Task: estimate the DFT (PBE) result for Fe2NiNO in I4mm (-2.4% biaxial strain in the (100) plane).
Answer: volume 10.0 Å³/atom

Task: estimate the PET-OMat-S (machine-learned potential) result for TiMo in Cmmm (at 16 GPa).
Answer: volume 14.7 Å³/atom

Task: estimate the DFT (PBE) result for InAl2Sb3 in P1 (+1.5% uniaxial strain along [001]) (remark: doubtful: it relaxed to a cell whose proportions differ from the given one's by over 8%).
Answer: volume 32.3 Å³/atom

Q: What does DFT (PBE) give for SrZn2Ge2 in I4/mmm (-1% biaxial strain in the (001) plane)?
A: The volume is 20.8 Å³/atom.

Task: estimate the DFT (PBE) result for Pt2Si3 in P63/mmc (+2.4% biaxial strain in the (0001) plane).
Answer: volume 16.8 Å³/atom

Task: estimate the DFT (PBEsol) result for orthorhombic potassium niobate (started as Amm2).
Answer: volume 12.8 Å³/atom
Measurements on it find a volume of 12.94 Å³/atom (diffraction).

Task: estimate the PET-OMat-S (machine-learned potential) result for alpha-gallium nitride (-2% uniaxial strain along [1-100]).
Answer: volume 11.6 Å³/atom
When unstrained GaN (P63mc) is measured, the volume is 11.52 Å³/atom (diffraction).

Q: What does PET-OMAD-S (machine-learned potential) give for ordered Sn0.0625Ge0.0625Si0.875 in P-42m (+1.5% uniaxial strain along [001])?
A: The volume is 21.0 Å³/atom.